Calculated properties

## VO2 (vanadium dioxide) (#62)
HSEsol results
largest spin moment on one atom: 1.070 μB

## Co2SiWO7 (#8)
PBEsol results
largest spin moment on one atom: 2.493 μB

## Lu3NiO6 (Cmc21)
r2SCAN results
largest spin moment on one atom: 1.880 μB

## double perovskite Ba2NiMoO6
r2SCAN results
remark: not the ground state
largest spin moment on one atom: 1.677 μB
observed: ordered moment = 2.04 μB (for Ni, by neutron diffraction, on a powder)

## HfWTiO6 (Imm2)
HSE06 results
largest spin moment on one atom: 1.028 μB

## Cr2Mn2Sb2O9 (#165)
r2SCAN results
largest spin moment on one atom: 4.470 μB

## Mg2CuV2O8 (#14)
r2SCAN results
largest spin moment on one atom: 0.640 μB

## TlMnVF7 (Cmcm)
r2SCAN results
largest spin moment on one atom: 4.580 μB

## Eu12Rh6Pb (Im-3)
PBE+U results
largest spin moment on one atom: 6.780 μB

## Cs2NaFeF6 (#225), -4.5% biaxial strain in the (001) plane, other dimensions held
PBEsol results
largest spin moment on one atom: 4.109 μB
mean in-plane stress, positive in tension: -6.029 GPa

## CuMnO2 (#2), +1.5% biaxial strain in the (001) plane
PBEsol results
largest spin moment on one atom: 3.501 μB
energy relative to the unstrained cell: 2.467 meV/atom
mean in-plane stress, positive in tension: 2.560 GPa
observed: unstrained CuMnO2 (triclinic low-temperature crednerite (C-1 setting), P-1): ordered moment = 3.03 μB (for Mn, 4 K, neutron powder diffraction)

## Sb2V4O11 (#12)
PBE+U results
largest spin moment on one atom: 1.150 μB

## Fe2SbTe (#187), -1.6% uniaxial strain along [0001]
HSE06 results
largest spin moment on one atom: 2.528 μB

## Y3Mn2Sb3O14 (R-3m)
PBE+U results
largest spin moment on one atom: 4.640 μB

## CuAuReCl6 (R3)
LDA results
largest spin moment on one atom: 1.551 μB

## CrI2 (chromium diiodide) (#4), +4.5% biaxial strain in the (010) plane, other dimensions held
vdW-DF-C09 results
largest spin moment on one atom: 3.809 μB
observed: unstrained CrI2 (Cmc21): ordered moment = 2.95 μB (for Cr, 8 K, time-of-flight neutron powder diffraction)